Simulation summary

NiAs-type CrSe was studied in WC (remark: not the ground state), where its magnetic moment equals 1.89 μ_B/atom.
Ta₂FeBiO₈ (space group Cm) (uniaxial strain ∥ [010]: +2%, transverse dimensions constant) was studied in DFT-PBEsol, where its magnetic moment equals 0.42 μ_B/atom.
FePb2TaO6 (space group Fm-3m) was studied in HSE03 (remark: not the ground state), where its magnetic moment equals 0.50 μ_B/atom.
AlNiCo (space group Cm) (-1% (001) biaxial strain) was studied in DFT-PBE, where its magnetic moment equals 0.25 μ_B/atom.
Within DFT-r2SCAN, GaCuWCr (space group P4mm) (12 GPa) is found to have a magnetic moment of 0.00 μ_B/atom.
Within DFT-r2SCAN, Bi₃Fe₂O₇ (space group Cc) is found to have a magnetic moment of 0.06 μ_B/atom.
Ba2SnRuO6 (space group Fm-3m) was studied in DFT-HSE06, where its magnetic moment equals 0.20 μ_B/atom.
Within DFT-PBEsol, shandite Sn₂Co₃S₂ (ε_biax = +1% in the (0001) plane, all other strains zero) is found to have a magnetic moment of 0.14 μ_B/atom. Experiment gives unstrained Sn2Co3S2 (R-3m) a saturation moment per atom of 0.1286 μB (single crystal, 2 K, SQUID magnetometry).
rhombohedral CrI₃ was studied in DFT (LDA), where its magnetic moment equals 0.75 μ_B/atom. Experiment gives it a saturation moment per atom of 0.75 μB (SQUID magnetometry).
Within DFT-r2SCAN, VNiS₄ (space group P-6m2) is found to have a magnetic moment of 0.11 μ_B/atom.
Within DFT-PBE, Al₂Ga₁₀V₉ (space group C2/m) is found to have a magnetic moment of 0.00 μ_B/atom.
Within DFT-r2SCAN, NiPdCoMn (space group Pmm2) (+4.5% (001) biaxial strain) is found to have a magnetic moment of 1.68 μ_B/atom.